First-principles data

Q: What does optB88-vdW give for rhombohedral MnBaO3 (R3m, #160) (remark: doubtful)?
A: The hole eff. mass (directional harmonic avg.) is 3.384 m0.

Q: What does PET-OMat-S (machine-learned potential) give for trigonal AlIn5N6 (P31m, #157)?
A: The enthalpy of formation is -0.20 eV/atom.

Q: What does LDA give for monoclinic GaInCu2O4 (P2/m, #10) (under uniaxial strain of -1% in the [100] direction) (remark: doubtful)?
A: The hole eff. mass (directional harmonic avg.) is 1.035 m0.

Q: What does MACE-MPA-0 (machine-learned potential) give for VW (Cmmm) (+1% biaxial strain in the (001) plane)?
A: The volume is 15.1 Å3/atom.

Q: What does PBE give for tetragonal Al2Ga2La (I4/mmm, #139) (remark: doubtful)?
A: The density of states within about 0.2 eV of the Fermi energy is 0.417 states/eV per atom.

Task: estimate the LDA result for hexagonal ordered NaMg0.5Cd0.5 (P63/mmc, #194).
Answer: density of states within about 0.2 eV of the Fermi energy 0.503 states/eV per atom, G_VRH 6.56 GPa, E_VRH 17.90 GPa, second-order elastic constant C11 36.31 GPa, second-order elastic constant C12 24.18 GPa and second-order elastic constant C13 13.89 GPa

Task: estimate the r2SCAN result for 15R-ZnS.
Answer: a-axis length 3.809 angstrom, unit cell dimension c 46.74 angstrom, theoretical density 4.133 g/cm3, average nearest-neighbor distance 2.333 angstrom and min. NN distance for Zn 2.333 angstrom
When ZnS (R3m) is measured, a = 3.83, c = 46.84 Å (15R). When ZnS (phase not stated) is measured, the density is 4.05 g/cm³.

Q: What does LDA give for tetragonal ZrHfPb2O6 (P4/mmm, #123) (at a pressure of 8 GPa)?
A: The frequency of the lowest Γ-point optical mode (negative values denote imaginary frequencies) is -143.2 cm⁻¹.

Task: estimate the PET-OMAD-S+D3(BJ) (machine-learned potential) result for epsilon-InSe (P-6m2, #187) (under biaxial strain of -0.8% in the (0001) plane) (remark: without LO-TO splitting).
Answer: top zone-centre optical mode 233 cm⁻¹
In the lab, unstrained InSe (P-6m2) shows a highest zone-centre phonon of 226 cm⁻¹ (Raman scattering).

Task: estimate the PBE result for α-Sr2VO4 (I4/mmm).
Answer: net spin moment 0.12 μB/atom

Q: What does PBE give for FeTaO4 (P21/c)?
A: The a-axis length is 5.623 angstrom, the b-axis length is 4.744 angstrom, the unit cell dimension c is 5.632 angstrom, the theoretical density is 7.309 g/cm3, the average nearest-neighbor distance is 1.996 angstrom and the angle β between the conventional lattice vectors a and c is 114.5 degrees.

Q: What does PBE give for corundum-type V2O3 (R-3c) (remark: doubtful)?
A: The density of states within about 0.2 eV of the Fermi energy is 0.318 states/eV per atom, the spin polarisation in the vicinity of the Fermi level is 41.36 % and the maximum site-projected spin moment is 1.063 μB.
Measurements on it find an ordered moment of 1.2 μB (for V).

Task: estimate the PBEsol+D3 result for orthorhombic BiK4PO5 (Amm2, #38).
Answer: volume 20.9 Å3/atom

Q: What does HSE06@PBE give for bixbyite In2O3 (Ia-3, #206)?
A: The computed direct band gap is 2.283 eV.
Experiment gives it a band gap of 2.6 eV.

Task: estimate the revPBE result for InAlSb2 (P-4m2) (+2% biaxial strain in the (110) plane).
Answer: hole eff. mass (directional harmonic avg.) 0.064 m0

Q: What does PBE give for alpha-HFeO2 (under uniaxial strain of +0.5% in the [100] direction)?
A: The effective mass of electrons is 2.50 m0.

Task: estimate the HSE06 result for tetragonal ZrPbO3 (P4mm, #99).
Answer: computed direct band gap 3.707 eV

Task: estimate the r2SCAN result for K2PbClF6 (Fm-3m).
Answer: a-axis length 9.483 angstrom, theoretical density 3.386 g/cm3, average nearest-neighbor distance 2.394 angstrom, shortest K nearest-neighbour distance 3.366 angstrom and longest center-to-vertex distance in the K coordination polyhedron 3.366 angstrom

Task: estimate the MACE-MPA-0 (machine-learned potential) result for rhombohedral Ga2YLaO6 (R32, #155) (at a pressure of 5 GPa).
Answer: volume 11.5 Å3/atom

Task: estimate the PET-OMat-S (machine-learned potential) result for rhombohedral TiBi2ScO6 (R3, #146) (remark: without LO-TO splitting).
Answer: top zone-centre optical mode 625 cm⁻¹

Task: estimate the PBE result for tetragonal TaLuO4 (I-4m2, #119).
Answer: compression modulus 168 GPa

Task: estimate the PBEsol result for Hf3TiS8 (I-42m).
Answer: computed energy gap 0.62 eV

Q: What does MACE-MPA-0 (machine-learned potential) give for trigonal NbSi2C3 (P3m1, #156)?
A: The frequency of the lowest Γ-point optical mode (negative values denote imaginary frequencies) is 65.99 cm⁻¹.

Q: What does SevenNet-l3i5 (machine-learned potential) give for trigonal Al3As2Sb (P3m1, #156)?
A: The G_VRH is 26.66 GPa, the E_VRH is 69.38 GPa, the second-order elastic constant C11 is 95.61 GPa, the second-order elastic constant C12 is 37.94 GPa, the second-order elastic constant C13 is 38.15 GPa and the second-order elastic constant C33 is 103.7 GPa.

Task: estimate the PET-MAD-S 1.6+D3(BJ) (machine-learned potential) result for Rb5PBr2 (P4/mmm).
Answer: second-order elastic constant C44 6.39 GPa

Q: What does PBE give for cubic GaAuLi2 (F-43m, #216)?
A: The density of states within about 0.2 eV of the Fermi energy is 0.292 states/eV per atom and the average vF is 10.44 10⁵ m/s.

Q: What does r2SCAN give for Hf3VO8 (P-4m2) (at 6 GPa)?
A: The volume is 10.2 Å3/atom.

Q: What does PBE give for monoclinic ordered Hf0.25Ti0.75O2 (C2/m, #12)?
A: The computed energy gap is 1.91 eV.

Task: estimate the PET-MAD-S 1.6 (machine-learned potential) result for zeta′-SnAu5.
Answer: enthalpy of formation 0.00 eV/atom
In experiments on SnAu5 (R32), the formation enthalpy is -34.8 kJ/mol (ζ′, hcp).

Task: estimate the MACE-MPA-0 (machine-learned potential) result for cubic ScInCs2H6 (Fm-3m, #225).
Answer: frequency of the lowest Γ-point optical mode (negative values denote imaginary frequencies) 60.88 cm⁻¹

Q: What does PBEsol give for layered NiLiO2 (R-3m, #166) (under biaxial strain of +0.75% in the (0001) plane)?
A: The net spin moment is 0.25 μB/atom.

Task: estimate the PBEsol result for trigonal Sn6AgCuAu4 (P3m1, #156) (under uniaxial strain of +1.5% in the [0001] direction) (remark: doubtful).
Answer: strain-induced change in total energy 2.052 meV atom⁻¹